Calculated properties

PBEsol predicts that Au6GaAlF12 (R-3m, rhombohedral) (under 20 GPa pressure) has a relative change in volume ΔV/V_0 of -14.72 %.
PW91 predicts that LaFe4P12 (Im-3) has an average DOS within approximately ±0.4 eV of the Fermi level of 0.310 states/eV per atom.
PBE predicts that EuMnO2 (R-3m, rhombohedral) (biaxially strained by -1% in the (0001) plane) (remark: not the ground state; doubtful) has an average DOS within approximately ±0.2 eV of the Fermi level of 0.846 states/eV per atom and a spin polarisation of the electronic states near the Fermi level of 64.41 %.
PBEsol+D3(BJ) predicts that ordered HgSe0.5Te0.5 (P-4m2, tetragonal) has a theoretical energy gap of 0.00 eV.
PET-OMat-S (machine-learned potential) predicts that Hg3Zn3S5Se (P3m1, trigonal) has a C44 of 20.76 GPa.
vdW-DF-cx gives 1T-SnS2 (biaxially strained by -1% in the (0001) plane) a frequency of the lowest Γ-point optical mode (negative values denote imaginary frequencies) of 204.9 cm⁻¹.
PBEsol gives Ag2MgHgAs2S6 (P1, triclinic) (uniaxially strained by -1.5% along [100]) a directional harmonic mean hole mass ⟨1/m_h*⟩⁻¹ of 0.867 m₀, an energy relative to the unstrained structure of 0.863 meV atom⁻¹ and a uniaxial stress (+ tensile, − compressive) of -0.852 GPa.
vdW-DF-cx gives diamond-cubic Ge (Fd-3m) an average DOS within approximately ±0.2 eV of the Fermi level of 0.028 states/eV per atom, a Voigt–Reuss–Hill shear modulus of 42.83 GPa, an isotropic Young's modulus in the Voigt–Reuss–Hill (VRH) scheme of 105.0 GPa, a C11 of 105.8 GPa, a C12 of 42.67 GPa and a C44 of 52.55 GPa. In experiments on it, the shear modulus is 54.8 GPa, the Young's modulus is 128 GPa, the C11 is 128.53 GPa (single crystal, 293 K, high purity), the C12 is 48 GPa (cubic, single crystal, 298 K) and the C44 is 67 GPa (single crystal, 293 K, ultrasonic).
PBE gives ordered Cd0.5Zn0.5S (R3m, rhombohedral) (biaxially strained by -1% in the (0001) plane) an energy relative to the unstrained structure of 1.750 meV atom⁻¹ and a mean in-plane stress σ_∥ (positive = tensile) of -1.113 GPa.
PBE gives Y2MnFeO6 (Fm-3m, cubic) a mass density of 5.762 g/cm3, an average nearest-neighbour interatomic distance of 2.046 angstrom, an a-axis lattice constant of 7.625 angstrom and an average nearest-neighbor distance at the 12-coordinate Y site of 2.696 angstrom.
PBE predicts that ordered Ti0.5Zr0.5O2 (P-4m2, tetragonal) has a heat of formation of -3.12 eV/atom. Experimentally, ZrTiO4 (Pbcn) has a formation enthalpy of -2024.1 kJ/mol (298 K).
optB88-vdW gives K3NaTe2O6 (P-3) a directional harmonic mean hole mass ⟨1/m_h*⟩⁻¹ of 2.126 m₀.
PBEsol predicts that MgCdHg3Se5 (Imm2, orthorhombic) has a heat of formation of -0.47 eV/atom.
r2SCAN gives a 2D sheet of Hf2ZrTiN4Br4 (biaxial strain ε_∥ = +1.5%) an average nearest-neighbour interatomic distance of 2.289 angstrom, a separation of the outermost nuclei along the surface normal of 5.736 angstrom, a shortest N nearest-neighbour distance of 2.010 angstrom and a first-shell N bond distance (max.) of 2.196 angstrom.
PBE+D3(BJ) gives VSn2S4Se2 (P3m1, trigonal) a volume of 21.6 Å³/atom.
r2SCAN predicts that sarcopside-type Ni3P2O8 (P21/c, monoclinic) has a largest atomic spin magnetic moment of 1.667 μB.
PBE gives SbP4TaO10 (Pc, monoclinic) (remark: without LO-TO splitting) an ω_max(Γ) of 971 cm⁻¹.
PBE gives W2TeO9 (Cmmm, orthorhombic) (uniaxially strained by -2.4% along [100]) a theoretical energy gap of 0.63 eV.
PET-OMAD-S (machine-learned potential) gives hexagonal CsCdBr3 (uniaxially strained by -1% along [11-20]) a volume of 33.5 Å³/atom. As measured, unstrained CsCdBr3 (P63mc) has a volume of 34.87 Å³/atom (293 K, diffraction).
PBEsol predicts that ordered Hf0.25Ti0.75N (C2/m, monoclinic) (biaxially strained by +2.4% in the (100) plane) has a first-shell Hf bond distance (max.) of 2.296 angstrom and a strain perpendicular to the (100) plane of -1.706 %.
PET-MAD-S 1.6 (machine-learned potential) predicts that ordered In0.4Ga0.6P (R3m, rhombohedral) has a Voigt–Reuss–Hill shear modulus of 40.78 GPa, an isotropic Young's modulus in the Voigt–Reuss–Hill (VRH) scheme of 102.9 GPa, a C11 of 132.3 GPa, a C12 of 44.94 GPa, a C13 of 35.69 GPa and a C33 of 152.3 GPa.
GW (G0W0@PBE) predicts that tetragonal PbTiO3 has a theoretical energy gap of 3.49 eV.
PBEsol predicts that ordered Si0.5Sn0.5 (Cm, monoclinic) (biaxially strained by -2% in the (100) plane) has an a-axis lattice constant of 14.19 angstrom, a cell length b of 4.131 angstrom, a unit cell dimension c of 7.192 angstrom, a mass density of 4.691 g/cm3, an average nearest-neighbour interatomic distance of 2.460 angstrom and a shortest Si nearest-neighbour distance of 2.354 angstrom.
PBE gives FePd3Cu3Al (P-4m2) an average DOS within approximately ±0.2 eV of the Fermi level of 0.593 states/eV per atom, a spin polarisation of the electronic states near the Fermi level of -60.15 % and a largest atomic spin magnetic moment of 3.135 μB.